DFT results

Calculations on rhombohedral Mg4TeSe3 (#160) with PBE yield an elastic Debye temperature of 231.7 K. Calculations on cubic Mo3Nb (#223) with AM05 yield a theoretical band gap of 0.00 eV. With PET-OMAD-S (machine-learned potential), we obtain for trigonal ZnCdTe2 (#156) a volume of 31.1 Å³ per atom. Calculations on HfZrO4 (Pban) (+2% biaxial strain in the (100) plane, other dimensions held) with PET-OMAD-S (machine-learned potential) yield an energy relative to the unstrained cell of 11.45 meV/atom and a mean in-plane stress, positive in tension of 7.936 GPa. With MS2, we obtain for VNbC2 (P-6m2) a density of states within about 0.2 eV of the Fermi level of 0.506 states/eV per atom and a mean Fermi velocity of 4.123 10⁵ m/s. Calculations on Sn2Ge3Se3Te2 (R3m) with PBE yield a transverse speed of sound in a polycrystal of 1.620 km/s and an elastic Debye temperature of 178.1 K. With HSE06@PBE, we obtain for a sheet of CdSn3O4 (remark: doubtful) an ionization potential of 5.84 eV. Calculations on rhombohedral Ti2AlCuO6 (#146) (+2.4% (0001) biaxial strain, out-of-plane dimension fixed) with r2SCAN (remark: without LO-TO splitting) yield a highest zone-center phonon frequency of 683 cm⁻¹. Calculations on YScAlN3 (P3m1) (+1.5% biaxial strain in the (0001) plane) with r2SCAN yield an energy relative to the unstrained cell of 7.049 meV/atom and a mean in-plane stress, positive in tension of 6.710 GPa. Calculations on monoclinic Sn4S3Se5 (#8) ((100) in-plane biaxial strain of -2%) with PBE+D3(BJ) yield a theoretical band gap of 0.55 eV. With PBEsol, we obtain for monoclinic Sn4Cd2S3Se3 (#10) ((100) in-plane biaxial strain of +1%) a volume of 24.0 Å³ per atom. Calculations on orthorhombic Se (#55) with LDA (remark: doubtful: it includes the strain energy of another functional's geometry) yield an energy relative to the P3121 structure of 74.34 meV/atom. Calculations on rhombohedral NbNaO3 (#161) with r2SCAN yield an energy relative to the Pm-3m structure of -34.05 meV/atom. Calculations on trigonal Zn2SrSb2 (#164) with PET-MAD-S 1.6 (machine-learned potential) yield a volume of 27.2 Å³ per atom. Experiment gives it a volume of 27.06 Å³/atom (diffraction). Calculations on TlSe-type GaInSe2 ((100) in-plane biaxial strain of -3%) with PBE yield a theoretical band gap of 0.00 eV. With SevenNet-0 (machine-learned potential), we obtain for HfSnO4 (Pnc2) a formation energy of -2.62 eV per atom. With PBE, we obtain for ε-SnAg3 (#59) ((001) in-plane biaxial strain of -0.75%) (remark: doubtful) an energy relative to the unstrained cell of 0.664 meV/atom. Calculations on cinnabar (HgS) ((10-10) in-plane biaxial strain of -2.25%) with PET-MAD-S 1.6+D3(BJ) (machine-learned potential) yield a volume of 23.4 Å³ per atom. Measurements on unstrained HgS (P3221) find a volume of 23.55 Å³/atom (diffraction). Calculations on orthorhombic Cu3Co (#25) with EAM (force field) yield a shear modulus (Hill average) of 53.01 GPa, a Young's modulus (Hill average) of 140.7 GPa, a Poisson's ratio (Hill average) of 0.327, a longitudinal speed of sound in a polycrystal of 4.837 km/s, a transverse speed of sound in a polycrystal of 2.453 km/s and an elastic Debye temperature of 359.9 K. Calculations on hexagonal GaN (#194) with LDA yield a theoretical smallest direct gap of 1.729 eV. Measurements on GaN (P63mc) find a band gap of 3.5 eV (bulk). With PBE, we obtain for InAlP2 (P3m1) a formation energy of -0.40 eV per atom. Calculations on tetragonal Ni6CoFe7 (#123) (+2.4% axial strain along [001] at fixed cross-section) with PBEsol yield a density of states within about 0.4 eV of the Fermi level of 0.949 states/eV per atom, a spin polarisation near the Fermi level of -25.24 %, a largest spin moment on one atom of 2.535 μB, an energy relative to the unstrained cell of 5.583 meV/atom and a uniaxial stress, positive in tension of 6.955 GPa. With PBE, we obtain for HfTiO4 (P2/c) (+1% uniaxial strain along [001]) an energy relative to the unstrained cell of 0.834 meV/atom and a uniaxial stress, positive in tension of 2.419 GPa. Calculations on CsCu3S2 (P-3m1) (-4.5% uniaxial strain along [1-100], other dimensions held) with r2SCAN+D3(BJ) yield a theoretical smallest direct gap of 1.836 eV.